Computed values

When Au2InSn3 in No. 224 is calculated with r2SCAN, the shear modulus G is 13 GPa and the modulus of elasticity is 37 GPa. When BaFe2Si2O8 in No. 147 is calculated with PBEsol, the mean atomic volume is 15.4 Å³/atom. When Lu2TiRe2Si4 in P21/c is calculated with PBE, the D_calc is 10.08 g/cm^3, the energy of cohesion is 5.96 eV atom⁻¹ and the N(EF) is 0.48 per eV per atom. We ran HSE06 on LiB4Se3 in No. 148 and found that its theoretical minimum vertical gap between the valence and conduction bands is 2.02 eV. In the lab, ZrO2 (P42/nmc) shows a band gap of 5.8 eV (tetragonal). When t-zirconium(IV) oxide is calculated with evGW0, the theoretical band gap Eg is 6.31 eV. We ran PBEsol+DMFT at 600 K with J = 0.35 eV on CsPdF4 in No. 127 (j: 0.35, double counting: following, kelvin: 600) and found that its percentage of magnetic-ion-derived states at the poorer edge of the DMFT gap Eg, reported as 0 if Eg is zero or set by a wide band is 0.0 %. We ran r2SCAN on Ti2MoGe6 in No. 21 and found that its D_calc is 7.48 g/cm^3, its energy relative to the most stable decomposition products is 46 meV atom⁻¹, its energy of cohesion is 4.55 eV atom⁻¹ and its N(EF) is 0.28 per eV per atom. When PtBi2I in No. 166 (no spin) is calculated with r2SCAN, the mean atomic volume is 30.7 Å³/atom. When MnPdAs in No. 62 is calculated with r2SCAN, the incompressibility is 116 GPa. We ran r2SCAN+U on HgFePt2O6 in No. 65 and found that its formation energy is -0.74 eV atom⁻¹. When ZrFeCo in Imma (double counting: fixed, kelvin: 600) is calculated with PBEsol+DMFT at 600 K with a fixed double counting, the percentage of magnetic-ion-derived states at the poorer edge of the DMFT gap Eg, reported as 0 if Eg is zero or set by a wide band is 0.0 %. We ran r2SCAN+rVV10 on Tl2Hg3Ge2Te8 in No. 5 and found that its mean atomic volume is 34.0 Å³/atom. When LiBa2ZrN3 in P4/nmm (no spin) is calculated with r2SCAN, the formation energy is -1.01 eV atom⁻¹. We ran r2SCAN on orthorhombic tin(II) tungstate and found that its D_calc is 7.36 g/cm^3, its energy relative to the most stable decomposition products is 1 meV atom⁻¹ and its energy of cohesion is 5.79 eV atom⁻¹. We ran HSE06 on Ca(N3)2 in Fddd and found that its theoretical band gap Eg is 4.76 eV. Measurements on In0.5Al0.5P (zincblende random alloy, F-43m) find a smallest direct gap of 2.6 eV (film, low-temperature optical absorption). We ran HSE06 on CuPt-ordered InAlP2 in R3m and found that its theoretical band gap Eg is 2.04 eV. When Cs2MoCl6 (Fm-3m) is measured, the formation enthalpy is -1512 kJ/mol (single crystal, 298 K). When caesium hexachloromolybdate(IV) in No. 139 is calculated with r2SCAN+U+rVV10, the formation energy is -1.76 eV atom⁻¹. We ran r2SCAN on La2O2NF in No. 2 and found that its D_calc is 5.64 g/cm^3 and its energy of cohesion is 6.39 eV atom⁻¹. In experiments on Rb2ZrF6 (P-3m1), the volume is 17.60 Å³/atom (diffraction). We ran PBE on Rb2ZrF6 in P-3m1 and found that its mean atomic volume is 18.7 Å³/atom. We ran r2SCAN+rVV10 on Li2Ba2ZnAs4 in No. 72 and found that its net magnetization is 0.00 Bohr magnetons per atom. Experiment gives VN (B1, Fm-3m) a bulk modulus of 268 GPa (film on MgO substrate). We ran PBE on cubic vanadium(III) nitride and found that its incompressibility is 317 GPa. We ran r2SCAN+rVV10 on vanadinite (Pb5V3O12Cl) and found that its formation energy is -2.09 eV atom⁻¹. When Ta2VB4C in R-3m is calculated with r2SCAN, the D_calc is 10.68 g/cm^3, the energy relative to the most stable decomposition products is 20 meV atom⁻¹, the energy of cohesion is 7.34 eV atom⁻¹ and the N(EF) is 0.23 per eV per atom. When calcium zinc oxysulfide in No. 186 is calculated with r2SCANh, the formation energy is -2.09 eV atom⁻¹.